[PBEsol] ordered BeCd0.5Zn0.5SeS (C2): static dielectric constant = 9.3
[PBEsol] kesterite Ag2ZnSiS4: static dielectric constant = 9.4
[PBEsol] Pb2CdS2Se (Cm), biaxially strained by +2% in the (001) plane (remark: doubtful): static dielectric constant = 55.0
[PBEsol] Na2LaScSeS3 (Pm), biaxially strained by +2% in the (010) plane: static dielectric constant = 19.9
[r2SCAN] RbLiSnCl6 (P312), at 1 GPa: static dielectric constant = 5.5
[r2SCAN] ordered In1.25Ga0.25Al0.5O3 (P1), biaxially strained by +1% in the (100) plane: static dielectric constant = 11.9
[PBEsol] LaYO4 (Cm): static dielectric constant = 14.7
[PBEsol] Ca2OBrI (C2/m): static dielectric constant = 7.8
[PBEsol] ordered LiBeP0.5As0.5 (P-6m2): static dielectric constant = 25.9
[PBEsol] Cs2CdTe2 (Ibam): static dielectric constant = 8.8
[r2SCAN] ordered Sc0.25Al0.75N (R3m), biaxially strained by +0.75% in the (0001) plane: static dielectric constant = 9.6 [measured: Sc0.25Al0.75N (alloy, wurtzite, P63mc): static permittivity 22 (film, along c, 300 K, capacitance-voltage)]
[PBEsol] Ba2NCl (R-3m) (remark: doubtful): static dielectric constant = 53.3
[r2SCAN] ordered Zn0.75Cd0.25S0.25Se0.5Te0.25 (P1), -0.8% uniaxial strain parallel to [001]: static dielectric constant = 10.0
[PBEsol] Ga2Y3N5 (R3m) (remark: doubtful): static dielectric constant = 14.1
[PBEsol] Be2CuGaTe4 (I-42m): static dielectric constant = 11.4
[r2SCAN] Sr3Ca3PbS8 (R-3m) (remark: doubtful): static dielectric constant = 11.5
[PBEsol] ordered In0.2Al0.8P (I-4): static dielectric constant = 11.1
[r2SCAN] ordered BaZr0.5Ti0.5O3 (Fm-3m) (remark: doubtful: two programs disagree under PBEsol): static dielectric constant = 125.8
[PBEsol] GaBr2I (P6_3/mmc), (11-20) biaxial strain, ε∥ = -1.5%, ε⊥ = 0 (remark: doubtful): static dielectric constant = 13.7
[r2SCAN] LiC2HO2 (P-1): static dielectric constant = 4.4
[r²SCAN+D3(BJ)] LuTaSe4 (P2/c) (remark: doubtful): static dielectric constant = 25.5
[PBEsol] MgTlF3 (Pm-3m), 2 GPa: static dielectric constant = 15.0
[PBEsol] Ca2SeF2 (P-3m1): static dielectric constant = 9.9
[PBEsol] RbKPdCl4 (Pmmm): static dielectric constant = 5.1